Comparing methods with experiment: static dielectric constant

### cubic spinel CoFe2O4
| source | value | notes |
|---|---|---|
| measured | 10 | spinel, polycrystal, 293 K, real part at 4.55 GHz |
| r²SCAN+U and HSE06 | 15.7 | calculated |

### spinel MgFe2O4
| source | value | notes |
|---|---|---|
| measured | 9.66 | 298 K, at 4.5 GHz, quenched from 1200 C |
| measured | 8.5 | spinel, microwave ferrite material |
| measured | 8.53 | ceramic, at 6.6 cm wavelength, sintered 1200 C, slowly cooled |
| r²SCAN+U and HSE06 | 14.3 | calculated |

### triple perovskite Ba3CoNb2O9
| source | value | notes |
|---|---|---|
| measured | 32 | perovskite, ceramic, at microwave frequencies |
| measured | 31 | microwave measurement |
| r²SCAN+U and HSE06 | 38.4 | calculated |

### calcite CaCO3 (R-3c)
| source | value | notes |
|---|---|---|
| measured | 8 | calcite |
| PBE0 | 7.79 | calculated |
| DFT (r2SCAN) | 8.45 | calculated |
| DFT-PBE | 8.464 | calculated |
| DFT-PBEsol | 8.717 | calculated |
| hybrid DFT (HSE06) | 7.8 | calculated |